Al2AsSb (P3m1) was studied in LDA (remark: without LO-TO splitting), where its maximum zone-center phonon frequency (no LO-TO splitting) equals 362 cm-1.
Within EAM (force field), B2 CoAl (Pm-3m) (+4.5% uniaxial strain along [111], other dimensions held) (remark: without LO-TO splitting) is found to have a maximum zone-center phonon frequency (no LO-TO splitting) of 362 cm-1.
Within PBE, beta-NaFeO2-type InLiS2 (+2.25% shear deformation between [100] and [010]) (remark: without LO-TO splitting) is found to have a maximum zone-center phonon frequency (no LO-TO splitting) of 361 cm-1. In experiments on unstrained InLiS2 (Pna21), the highest zone-centre phonon is 400.4 cm⁻¹ (single crystal, polarized infrared reflectivity fit).
Cd2AsI (P3m1) (+3% shear strain between [0001] and [1-100]) was studied in revPBE+D3 (remark: without LO-TO splitting), where its maximum zone-center phonon frequency (no LO-TO splitting) equals 217 cm-1.